Computed values

DFT-HSE06 run on K2CaCdSb2 in P-4m2 finished: calculated direct gap Eg,dir = 1.290 eV
DFT (LDA) run on AuPS2 in Pm, +2% biaxial strain in the (100) plane finished: calculated direct gap Eg,dir = 0.527 eV
DFT-r2SCAN run on Ca3PbS4 in P4/mmm, #123 finished: calculated direct gap Eg,dir = 1.500 eV
DFT-r2SCAN run on low-temperature orthorhombic NaCN in Pmmn, #59 finished: calculated direct gap Eg,dir = 5.886 eV
CAM-B3LYP run on ordered Hf0.5Zr0.5S2 in P2/m, #10, -2% uniaxial strain along [010] finished: calculated direct gap Eg,dir = 4.308 eV
DFT (LDA) run on ordered In0.8Al0.2P in R3m, #160, on the lattice of In4AlAs5 finished: calculated direct gap Eg,dir = 0.163 eV [measured: In0.8Al0.2P (P63mc): band gap 1.8 eV (nanostructure, 300 K, broad cathodoluminescence peak assigned to the shell)]
DFT-PBEsol run on RbLiSnCl6 in P312, at 2 GPa finished: calculated direct gap Eg,dir = 3.048 eV
DD-PBE0 run on HgZn2Te3 in P3m1, #156, +3.6% shear strain between [1-100] and [11-20] finished: calculated direct gap Eg,dir = 0.681 eV
HISS run on Cu2ZnSnS4 in I-4, #82 finished: calculated direct gap Eg,dir = 2.099 eV
DFT-PBEsol run on ZnGeN2 in R-3m, #166 finished: calculated direct gap Eg,dir = 1.032 eV [measured: ZnGeN2 (orthorhombic, Pna21): band gap 3.3 eV]
SCAN+rVV10 run on ordered K0.75Rb0.25F in Cmmm, #65 finished: calculated direct gap Eg,dir = 6.542 eV
SCAN0 run on ordered Ga0.5Al0.5P0.5As0.5 in R3m, #160, -3% uniaxial strain along [0001] finished: calculated direct gap Eg,dir = 2.745 eV, E(ε) − E(0) = 9.468 meV/atom, uniaxial stress (tension positive) = -4.891 GPa
DD-RSH-CAM run on Ti2Pt2AlSb in I-42d finished: calculated direct gap Eg,dir = 1.187 eV
ωB97X run on SnSi5C6 in P3m1, #156 finished: calculated direct gap Eg,dir = 8.456 eV
DFT-HSE06 run on BaO in P63/mmc finished: calculated direct gap Eg,dir = 3.509 eV [measured: BaO (NaCl type, Fm-3m): smallest direct gap 3.98 eV (single crystal, 2 K, direct gap at X point)]
DFT-HSE06 run on LiGaSeS in I2_12_12_1, #24, -1.5% biaxial strain in the (001) plane finished: calculated direct gap Eg,dir = 3.703 eV, E(ε) − E(0) = 1.446 meV/atom, mean biaxial stress (tension positive) = -0.726 GPa
DFT-HSE06 run on ordered RbLiTe0.5Se0.5 in Imma, #74 finished: calculated direct gap Eg,dir = 3.105 eV
DFT-HSE06 run on Ba3BeN2O in P4/mmm, #123 finished: calculated direct gap Eg,dir = 1.495 eV, Hill-averaged shear modulus GH = 18.86 GPa, isotropic Young's modulus in the Voigt–Reuss–Hill (VRH) scheme = 51.78 GPa, elastic stiffness constant C11 = 111.4 GPa, elastic stiffness constant C12 = 34.43 GPa, elastic stiffness constant C13 = 45.94 GPa
sX-LDA run on Ge2Si in I4_1/amd, #141 finished: calculated direct gap Eg,dir = 0.714 eV
DFT-HSE06 run on TlAsF6 in R-3, #148, +3% biaxial strain in the (11-20) plane, other dimensions held finished: calculated direct gap Eg,dir = 6.519 eV
DFT-HSE06 run on LiGeP in R3m, #160 finished: calculated direct gap Eg,dir = 2.043 eV
HISS run on Tl2Ga2AlAs5 in I-4m2, #119 finished: calculated direct gap Eg,dir = 0.681 eV, hole effective mass (harmonic mean over directions) = 0.089 m₀
DFT-HSE06 run on MoN2 in P-6m2, #187 finished: calculated direct gap Eg,dir = 1.768 eV
DFT-HSE06 run on Rb2NaInI4 in P2/m, #10, +1.5% biaxial strain in the (100) plane finished: calculated direct gap Eg,dir = 3.607 eV